Calculated properties

PBE+SOC gives Li2CdPb [Fm-3m] a mean density of states in a window of roughly ±0.2 eV centred on E_F of 0.247 states/eV per atom and a mean Fermi speed of 10.99 10⁵ m/s.
DFT-LDA predicts that CoAgSi2 [No. 26] (remark: doubtful: it includes the strain energy of another functional's geometry) has an enthalpy of formation of -0.15 eV per atom.
DFT (PBEsol) gives BSc2N3 [No. 156] a V/N of 11.5 A^3/atom.
DFT (PBE) predicts that Pb3Mg2S3Se2 [No. 160] has a V/N of 24.4 A^3/atom.
PET-OMat-S (machine-learned potential) gives HfTiS4 [I-4m2] a V/N of 22.3 A^3/atom.
GFN1-xTB (tight binding) predicts that Ag3AuI4 [No. 156] (-0.5% biaxial strain parallel to (0001)) (remark: doubtful: it relaxed to a cell whose proportions differ from the given one's by over 8%) has an average in-plane stress (tensile positive) of -0.898 GPa.
DFT (PBE) gives AlGa3O6 [R3] (+1.5% biaxial strain in the (0001) plane) (remark: without LO-TO splitting) a top zone-centre optical mode of 644 cm-1.
PBE+D3(BJ) predicts that Sr3Fe2O5Br2 [No. 139] ([001] axis strained uniaxially by +1.5%) has a net magnetic moment μ of 0.65 μB per atom.
DFT (PBE) gives WC [Cmcm] (remark: doubtful: it includes the strain energy of another functional's geometry) an enthalpy of formation of 0.33 eV per atom. In experiments on WC (P-6m2), the formation enthalpy is -40.1 kJ/mol (at 298 K, by combustion calorimetry).
PET-MAD-S 1.6 (machine-learned potential) predicts that ordered Si0.5Ge0.5 [No. 156] has an elastic stiffness constant C44 of 41.12 GPa, a Poisson's ratio (Voigt–Reuss–Hill average) of 0.241, a Vickers hardness predicted by an empirical model of 7.483 GPa, a polycrystalline longitudinal elastic wave velocity v_l of 6.098 km s⁻¹, a transverse elastic wave velocity in the polycrystal of 3.561 km s⁻¹ and a Debye temperature derived from elastic moduli of 423.5 K.
SevenNet-0 (machine-learned potential) gives HfSnSiGeO8 [No. 119] a bulk modulus K of 194 GPa.
r2SCAN meta-GGA gives Mg3Al2N4 [No. 15] ([100] axis strained uniaxially by +2.4%) a V/N of 10.9 A^3/atom.
rVV10 predicts that PbGeSe2 [No. 187] (at the lattice parameters of CdGeSe2) has a mean nearest-neighbor separation of 2.726 angstrom and an average nearest-neighbor distance at the 4-coordinate Pb site of 2.883 angstrom.
revPBE gives thortveitite-type indium germanate (pressure: 3 GPa) a V/N of 13.6 A^3/atom. Measurements on In2Ge2O7 (C2/m) at ambient pressure find a volume of 12.54 Å³/atom (diffraction).
DFT (PBE) predicts that Sn2CSi [R3m] has a V/N of 21.9 A^3/atom.
WC gives ordered Cd0.4Zn0.6S0.6Se0.4 [No. 160] (remark: without LO-TO splitting) a top zone-centre optical mode of 333 cm-1.